| formula | symmetry | lab value | theory | volume [Å³ per atom] |
|---|---|---|---|---|
| PbWO4 | Cc | PbWO4 (I41/a): volume = 14.99 Å³/atom (290 K, diffraction) | HSE06 | 14.3 |
| K2MoO3S | #12 | - | r2SCAN+rVV10 | 19.8 |
| La4Si3 | #220 | - | r²SCAN | 29.1 |
| CaCuIn2 | #140 | CaCuIn2 (Cmcm): volume = 22.09 Å³/atom (diffraction) | r2SCAN+rVV10 | 22.5 |
| Y2ReRu3 | P63/mmc | - | r²SCAN | 17.8 |
| copper(II) selenide (CuSe) | #186 | CuSe (P63/mmc): volume = 19.31 Å³/atom (diffraction) | r²SCAN | 20.1 |
| AgAuS | #11 | - | r2SCAN+rVV10 | 21.9 |
| Ni4Be3Zn | #123 | - | r²SCAN | 9.4 |
| Hg2AuNbF6 | P312 | - | vdW-DF3-opt2 | 15.9 |
| CaAl2Te4 | #125 | - | r2SCAN+rVV10 | 31.4 |
| Ca6NiO8 | #225 | - | r²SCAN | 13.7 |
| NaAlTe2 | #33 | - | r²SCAN | 34.4 |
| Sc2TcPd | P4/mmm | - | r²SCAN | 17.3 |
| SrCa4 | #194 | - | r2SCAN+rVV10 | 45.2 |
| LiCaAg | #62 | - | PBEsol | 22.9 |
| Ca4Cu2P3I | #164 | - | r²SCAN | 22.5 |
| B1 beryllium oxide | - | BeO (P63mc): volume = 6.90 Å³/atom (diffraction) | HSE06 | 5.9 |
| BiThO3(IO3) | #61 | - | r2SCAN+D4 | 14.7 |
| Y2RhIn | P4/mmm | - | r²SCAN | 23.4 |
| Y3ScZn4 | Im-3m | - | r²SCAN | 21.6 |
| AgCd2GaTe4 | #121 | - | r2SCAN+rVV10 | 32.3 |
| TaSiTe | #129 | - | PBEsol | 20.6 |
| K3Sb2I7Br2 | #5 | - | r²SCAN | 43.4 |
| Th3Cd2C | #213 | - | r²SCAN | 24.4 |